Simulation summary

TASK run on FeCoAl in #156 finished: net magnetic moment μ = 1.2 Bohr magnetons per atom
r²SCAN+rVV10 run on CrNiF6 in #148 finished: ΔE_f = -2.6 eV per atom
AM05 run on Ag in Im-3m, at 5 GPa finished: atomic volume = 16 Å3/atom [observed: Ag (Fm-3m) at ambient pressure: volume 17.05 Å³/atom (293 K, diffraction)]
PET-OMAD-S+D3(BJ) (machine-learned potential) run on Zr2N2BrI in #25 finished: B_0 = 49 GPa